Computed values

[HISS+SOC] CsBr2 in I4/mmm, #139: calculated band gap = 3.54 eV
[PET-OMat-S (machine-learned potential)] SnSe in I4/m, #87: volume = 35.8 A^3/atom [observed: SnSe (Fm-3m): volume 27.27 Å³/atom (diffraction)]
[rev-vdW-DF2] AlInBr6 in C2, #5: mixing energy relative to InBr3 and AlBr3 in the C2/m structure = 6.203 meV atom⁻¹
[r²SCAN] La3Cu4P4 in Immm, #71, V_{La}⁰ (14-fold site), 33-atom cell, from the pure elements: formation energy E_f = 3.07 eV